DFT results

Crystal & Symmetry & Case & Theory & Remark & Result & expt. \\
\hline
orthorhombic TaW3S4Se4 & Imm2, #44 & -1.6% biaxial strain in the (010) plane & GFN1-xTB (tight binding) & - & near-Fermi-level density of states (DOS, window half-width ≈ 0.4 eV) 0.464 states/eV per atom & - \\
rhombohedral PtAg & R-3m, #166 & -0.5% biaxial strain in the (0001) plane & r²SCAN & - & unit cell dimension a 2.783 angstrom; unit cell dimension c 28.58 angstrom; density ρ 15.74 g/cc; mean nearest-neighbour distance 2.783 angstrom; min. Ag–1NN distance 2.783 angstrom; distance from Ag to its farthest first-shell neighbor 2.907 angstrom & - \\
monoclinic HfS3 (hafnium trisulfide) & P2_1/m, #11 & +1.5% uniaxial strain along [100] & SCAN0 & - & calculated minimum direct energy gap 2.878 eV & HfS3 (monoclinic ZrSe3-type, P21/m): smallest direct gap = 2.3 eV (nanostructure, UV-vis-NIR absorption) \\
Fe2CoPt2Ni3 & Pmmm & -2.25% uniaxial strain along [100], other dimensions held & PBEsol & - & net magnetization 1.28 μB/atom & - \\
monoclinic AgAlSiS4 & C2, #5 & - & rSCAN & - & calculated band gap E_g 2.51 eV & - \\
NiCu4Al2 & R-3m & - & PBEsol & - & average volume per atom 12.1 Å^3/atom & - \\
tetragonal Sn3Pb3Se5Te & P4mm, #99 & - & HSE06 & doubtful: the cells may differ in a second way, such as a distortion that only some of them made, so their differences needn't come from the stated change & calculated band gap E_g 0.60 eV & - \\
tetragonal HfTa2Si2 & P4/mbm, #127 & - & r²SCAN & - & heat of formation -0.69 eV per atom & - \\
trigonal Ta2TiSiC4 & P3m1, #156 & P3m1 order with 20% unlike pairs & HSE06 & doubtful: it includes the strain energy of another functional's geometry & relative energy vs. the P3m1 ordering with 40% heteroatomic pairs -14.56 meV atom⁻¹ & - \\
monoclinic ZrMoWO8 & Cm, #8 & - & PBEsol & - & average electron effective mass 0.85 mₑ & - \\
BaMgNi5P2 & P4/mmm & +1% uniaxial strain along [110] & rSCAN & - & calculated band gap E_g 0.00 eV & - \\
rhombohedral ordered In0.8Al0.2P0.8As0.2 & R3m, #160 & - & HSE06 & - & average volume per atom 25.1 Å^3/atom & - \\
orthorhombic Ru3PtAl4 & Pmmm, #47 & - & LDA (VWN) & - & near-Fermi-level density of states (DOS, window half-width ≈ 0.2 eV) 0.552 states/eV per atom & - \\
tetragonal NbCo3 & I4/mmm, #139 & - & LDA & - & net magnetization 0.37 μB/atom & NbCo3 (C15, Fd-3m): saturation moment per atom = 0.128 μB \\
hexagonal Zr6SiSb2 & P-62m, #189 & - & HSE06 & - & heat of formation -0.87 eV per atom & - \\
tetragonal Nb4Mn & I4/m, #87 & - & PET-OMat-S (machine-learned potential) & - & average volume per atom 16.9 Å^3/atom & - \\
orthorhombic MoRu4Co3 & Cmm2, #35 & - & OFR2 & - & net magnetization 0.32 μB/atom & - \\
trigonal Mn2Ni3Zn & P-3m1, #164 & - & PBEsol & - & near-Fermi-level density of states (DOS, window half-width ≈ 0.4 eV) 0.667 states/eV per atom; spin polarization around the Fermi energy -26.22 %; max. atomic spin moment m_s 3.379 Bohr magnetons & - \\
monoclinic HfS2Br2 & C2/m, #12 & +4.5% biaxial strain in the (001) plane & rev-vdW-DF2 & doubtful: two programs disagree under rev-vdW-DF2 & strain energy E_s 26.61 meV atom⁻¹ & - \\
rhombohedral LiFeHfSnO6 & R3, #146 & - & HSE06 & not the ground state & density ρ 6.744 g/cc; mean nearest-neighbour distance 2.017 angstrom; unit cell dimension a 5.281 angstrom; unit cell dimension c 13.94 angstrom; mean distance between the tin site and the 3 closest atoms 2.018 angstrom & - \\
tetragonal RbCuWO4 & I-4, #82 & - & DD-r2SCANH & - & calculated band gap E_g 4.27 eV & - \\
tetragonal Sc2OsAu & P4/mmm, #123 & - & r²SCAN & - & bulk elastic modulus 135 GPa & - \\
monoclinic MgAl2Nb6C3 & Cc, #9 & - & HSE06 & - & calculated band gap E_g 0.00 eV & - \\
trigonal Ga8N4As3Sb & P3m1, #156 & - & r2SCAN+D3(BJ) & - & near-Fermi-level density of states (DOS, window half-width ≈ 0.4 eV) 0.139 states/eV per atom & - \\
tetragonal ZrMn2Pd9 & P4/mmm, #123 & +2.4% uniaxial strain along [100], other dimensions held & PBEsol & - & near-Fermi-level density of states (DOS, window half-width ≈ 0.4 eV) 0.752 states/eV per atom; spin polarization around the Fermi energy 9.02 %; max. atomic spin moment m_s 3.854 Bohr magnetons; strain energy E_s 6.091 meV atom⁻¹; stress along the uniaxial loading direction (positive for tension) 5.512 GPa & - \\
orthorhombic Pb2ScTaO6 (lead scandium tantalate) & Pmm2, #25 & on the lattice of Pb2FeTaO6 & r²SCAN & - & mean nearest-neighbour distance 2.039 angstrom; mean distance between the scandium site and the 6 closest atoms 2.059 angstrom & - \\
CF4 & Cmc21 & - & PBE0 & - & calculated minimum direct energy gap 12.49 eV & - \\
tetragonal AgGaTe2 (silver gallium telluride) & P-4m2, #115 & - & r²SCAN & - & average volume per atom 30.7 Å^3/atom & AgGaTe2 (I-42d): volume = 29.51 Å³/atom (diffraction) \\
orthorhombic Zr4As3O & Cmmm, #65 & - & r²SCAN & - & density ρ 6.837 g/cc; mean nearest-neighbour distance 2.495 angstrom; unit cell dimension a 7.411 angstrom; unit-cell edge length b 10.61 angstrom; unit cell dimension c 3.743 angstrom; mean distance between the arsenic site and the 6 closest atoms 2.731 angstrom & - \\
tetragonal BaRhIrSn2 & I-4m2, #119 & -1.2% biaxial strain in the (100) plane & PBEsol+DMFT & - & max. long-lived d moment (PM state) 0.039 Bohr magnetons; largest instantaneous d-shell magnetic moment 1.135 Bohr magnetons; quasiparticle mass enhancement 1.042 & - \\
trigonal Nb2C (diniobium carbide) & P-3m1, #164 & - & rev-vdW-DF2 & without LO-TO splitting & highest Γ-point phonon frequency 620 cm^-1 & - \\
monoclinic Sr4Mg4SnPb3 & Pm, #6 & on the lattice of Sr4Mg4Ga3Sn & PBEsol & - & near-Fermi-level density of states (DOS, window half-width ≈ 0.4 eV) 0.190 states/eV per atom & - \\